r2SCAN meta-GGA run on Ti5Co4Cu in P4/mmm finished: volume = 13.6 Å³/atom
MACE-MPA-0 (machine-learned potential) run on Ca4Mg2CoRh3 in C2 finished: volume = 22.1 Å³/atom
DFT (PBEsol) run on La2NiSn4 in Amm2 finished: volume = 25.3 Å³/atom
MACE-MPA-0 (machine-learned potential) run on tetragonal titanium rhodium silicide TiRh₂Si in #139 finished: volume = 13.9 Å³/atom
DFT-LDA run on RuCo2PtAl4 in P4/mmm finished: volume = 12.2 Å³/atom
r2SCAN+SOC run on orthorhombic Ba₃OsRu₂Rh₃P₆ in #22 finished: volume = 20.0 Å³/atom
PET-OMat-S (machine-learned potential) run on CaNi3Sb2 in C2/m finished: volume = 18.9 Å³/atom
DFT (PBEsol) run on orthorhombic potassium lanthanum manganese oxide KLa₂MnO₅ in #71 finished: volume = 15.0 Å³/atom
DFT (PBEsol) run on MgLa3Zn4 in R-3m finished: volume = 23.5 Å³/atom
PET-OMat-S (machine-learned potential) run on orthorhombic rubidium copper manganese telluride RbCuMnTe₂ in #22 finished: volume = 29.9 Å³/atom
EAM (force field) run on orthorhombic intermetallic TiAl in #51 finished: volume = 16.6 Å³/atom
r2SCAN+D4 run on BeHgS2 in R3m finished: volume = 19.4 Å³/atom
SevenNet-0 (machine-learned potential) run on KLiSeO4 in Imm2 finished: volume = 19.6 Å³/atom
PET-OMAD-S (machine-learned potential) run on orthorhombic calcium magnesium antimonide CaMgSb₂ in #59 finished: volume = 26.7 Å³/atom
r2SCAN+SOC run on tetragonal intermetallic Y₁₀CdAg in #139 finished: volume = 30.7 Å³/atom
DFT (PBEsol) run on tetragonal intermetallic Nb₄NiPt in #99 finished: volume = 16.0 Å³/atom
DFT (PBEsol) run on monoclinic nickel copper gold telluride Ni₂CuAuTe₈ in #12 finished: volume = 23.0 Å³/atom
SG4 run on tetragonal intermetallic YPd₂Sn₂ in #129 finished: volume = 21.1 Å³/atom
MACE-MPA-0 (machine-learned potential) run on Sr2Zn2GeSn in P-6m2 finished: volume = 26.9 Å³/atom
BEEF-vdW run on cubic inverse perovskite Ca₃SiO finished: volume = 21.2 Å³/atom; vs observed: Ca3SiO (Pnma): volume = 20.98 Å³/atom (diffraction)
DFT-LDA run on tetragonal VPO₅ in #129 (remark: doubtful: it relaxed to a cell whose proportions differ from the given one's by over 8%) finished: volume = 10.8 Å³/atom; vs observed: VPO5 (Pnma): volume = 11.87 Å³/atom (diffraction)
rVV10 run on tetragonal vanadium sulfide V₂S in #129 finished: volume = 14.8 Å³/atom
r2SCAN meta-GGA run on monoclinic Ag₄Te₃SeS₂ in #8 finished: volume = 26.3 Å³/atom
r2SCAN-L run on hexagonal intermetallic Hf₂Al in #194 finished: volume = 19.7 Å³/atom
DFT (PBEsol) run on orthorhombic intermetallic Ti₄PbSn in #38 finished: volume = 18.0 Å³/atom
DFT (PBEsol) run on orthorhombic intermetallic Y₆CoCu₅ in #71 finished: volume = 19.7 Å³/atom
SevenNet-l3i5 (machine-learned potential) run on monoclinic intermetallic ScTi₃Co₄Ni₄ in #8 finished: volume = 12.6 Å³/atom
DFT (PBEsol) run on monoclinic intermetallic PtAuAg₁₀ in #8 finished: volume = 16.5 Å³/atom
SCAN run on orthorhombic HfTiSiGeO₈ in #44 finished: volume = 10.0 Å³/atom
HSE06 hybrid DFT run on Nb2FeNiSn2 in I-42d finished: volume = 17.3 Å³/atom
PET-MAD-S 1.6 (machine-learned potential) run on orthorhombic intermetallic TaNb₅Cd₄ in #65 finished: volume = 19.3 Å³/atom
rev-vdW-DF2 run on monoclinic InGa₅TeSeS₄ in #8 finished: volume = 24.8 Å³/atom